DFT results

formula	space group	case	functional	remark	V/N [Å³/atom]	experiment
CrPt2Pd	P4/mmm	-	DFT (r2SCAN)	-	15	-
LaSnN	P4/nmm	-	DFT (LDA)	-	24	-
Ag2SiS3	Cmc21, orthorhombic	-	DFT (r2SCAN)	-	21	-
Au3AgCu2	P4/mmm, tetragonal	-	hybrid DFT (HSE06)	-	16	-
Sn3GeO8	Pmmm, orthorhombic	-	hybrid DFT (HSE06)	-	11	-
Ti2SeS	Imma, orthorhombic	-	DFT (r2SCAN)	-	18	-
TaMo3	P2/m, monoclinic	-	PET-MAD-S 1.6 (machine-learned potential)	-	16	-
Ba2C	P4/nmm, tetragonal	-	PBEsol+D3(BJ)	-	42	-
GaAl2P2As	P3m1, trigonal	+0.75% biaxial strain in the (0001) plane	GFN1-xTB (tight binding)	-	22	-
Sc2Se3	Pnma	+4.5% biaxial strain in the (001) plane	AM05	-	21	-
Ga6P2AsSb3	P3m1, trigonal	+1.2% uniaxial strain along [0001]	DFT (r2SCAN)	-	25	-
ZrMoRu	I4mm, tetragonal	-	r2SCAN+SOC	-	17	-
Be4Zn2S3Se3	P3m1	-	DFT (r2SCAN)	-	18	-
titanium orthosilicate	Pmc21, orthorhombic	-	DFT-PBEsol	-	14	-
NaBrCl2	R-3m	-	HISS	doubtful: it relaxed to a cell whose proportions differ from the given one's by over 8%	27	-
cooperite (platinum monosulfide)	-	-2.4% biaxial strain in the (110) plane	SCAN+rVV10	-	18	unstrained PtS (P42/mmc): volume 18.36 Å³/atom (diffraction)
YGaV2O8	I-4, tetragonal	-	AM05	-	11	-
CuAuSn8	C222, orthorhombic	-	DFT (LDA)	-	24	-
bismuth oxytelluride	I4/mmm, tetragonal	+1.6% biaxial strain in the (110) plane	hybrid DFT (HSE06)	-	21	-
GaBAs2	R3m, rhombohedral	at 2.5 GPa	DFT-PBEsol	-	18	-
diplatinum silicide	I4/mmm, tetragonal	-1.2% biaxial strain in the (100) plane	hybrid DFT (HSE06)	-	15	unstrained Pt2Si (I4/mmm): volume 15.49 Å³/atom (diffraction)
LiInO2	I41/amd	-	BLYP	-	12	-
SrMg2Bi2	Fmmm, orthorhombic	-	optB88-vdW	-	31	-
KTaF6	P42/mcm	-	SevenNet-0 (machine-learned potential)	-	18	-
ScGaAl2N4	P-42m, tetragonal	-	DFT (r2SCAN)	-	12	-
Ca3S2Se	Immm	-	DFT (r2SCAN)	-	24	-
HfMoS3Te	P3m1, trigonal	+1.6% biaxial strain in the (0001) plane	rev-vdW-DF2	-	22	-
Li2SnO3	Cmmm	-1.2% uniaxial strain along [100]	PET-OMat-S (machine-learned potential)	-	11	-
IGZO	R3m, rhombohedral	-	DFT-PBEsol	-	12	-
RbLuTe2	R-3m, rhombohedral	-	DFT-PBEsol	-	35	-
LiLuTe2	P-3m1	-	DFT (r2SCAN)	-	28	-
BaSr2Ca2O5	C2/m, monoclinic	-	DFT (r2SCAN)	-	17	-